Computed values

Within DFT-r2SCAN, InZrF5 (space group Imm2) (remark: doubtful) is found to have a hole effective mass mh* harmonically averaged over directions of 1.599 m0.
Ge2HfO8Pb (space group #47) was studied in DFT-PBEsol, where its E_form equals -1.9 eV/atom.
AlCuNb2 (space group #139) was studied in PET-OMAD-S (machine-learned potential) (remark: doubtful: it relaxed to a cell whose proportions differ from the given one's by over 8%), where its C11 equals 151.7 GPa, its C12 equals 164.9 GPa, its C13 equals 113.8 GPa, its C33 equals 210.4 GPa and its C44 equals 101.5 GPa.
α-O (space group C2/m) (at 3 GPa) was studied in rVV10, where its maximum local spin moment equals 0.646 μB.
SrAs2Se2S2 (space group P1) was studied in MS-PBEl (remark: doubtful), where its hole effective mass mh* harmonically averaged over directions equals 1.563 m0.
Within HISS, InSnTe3 (space group #162) is found to have a calculated minimum direct energy gap of 1.208 eV.
ordered SrAuAs0.5P0.5 (space group #38) was studied in DFT-HSE06, where its calculated bandgap equals 0.6 eV.
Experimentally, unstrained CaO3Sn (Pnma) has an optical gap of 4.44 eV (at an unstated temperature). post-perovskite CaO3Sn (uniaxial ε_[100] = +2%, ε⊥ = 0) was studied in r2SCAN0, where its calculated bandgap equals 5.2 eV.